crystal	space group	system	functional	remark	result	expt.
AgBeNaS4Si(1 0 0) surface	I-4, No. 82	-	DFT (r2SCAN)	-	valence band maximum below the vacuum level 5.98 eV	-
AlBaLaO6Sn	F-43m, No. 216	-	hybrid DFT (HSE06)	-	total magnetic moment per atom 0.00 μB/atom	-
ordered ZrSe1.5S1.5	P2_1/m, No. 11	-	DFT (r2SCAN)	-	atomic volume 23.4 A^3/atom	-
AsNaSiTe	Pca2_1, No. 29	-	DFT (r2SCAN)	-	atomic volume 27.5 A^3/atom	-
thallium(I) fluoride	P4/nmm, No. 129	-	r²SCAN+rVV10	-	atomic volume 20.3 A^3/atom	volume = 21.91 Å³/atom (diffraction)
Pb15RhS32(1 0 -1) surface	P1, No. 1	-	DFT (r2SCAN)	-	surface energy σ 0.32 J/m²	-
AlNbN2	P63/mmc	(10-10) surface	DFT (r2SCAN)	-	surface energy σ 2.48 J/m²	-
Cu3O4	C2/m, No. 12	-	r²SCAN+U+rVV10	the magnetic order is undecided	largest atomic magnetic moment 0.38 Bohr magnetons; μ0M 0.16 T; unsigned degree of spin polarisation at EF 100 %; ferromagnetic stabilization energy relative to the lowest competing magnetic order 0.2 meV per magnetic atom	-